When AlSb (F-43m) is measured, the shear modulus is 31.9 GPa. When AlSb (zincblende, F-43m) is measured, the Young's modulus is 79.4 GPa (isotropic polycrystal average). We ran DFT-PBEsol on wurtzite AlSb and found that its shear modulus (Hill average) is 28.44 GPa, its Young's modulus (Hill average) is 72.51 GPa, its elastic constant C11 is 95.47 GPa, its elastic constant C12 is 37.11 GPa and its elastic constant C13 is 26.79 GPa.
We ran PET-OMAD-S (machine-learned potential) on N2VZr in P-6m2, No. 187 and found that its shear modulus (Hill average) is 84.05 GPa, its Young's modulus (Hill average) is 224.1 GPa, its Poisson's ratio (Hill average) is 0.333, its longitudinal speed of sound in a polycrystal is 7.561 km/s, its transverse speed of sound in a polycrystal is 3.781 km/s and its elastic Debye temperature is 551.3 K.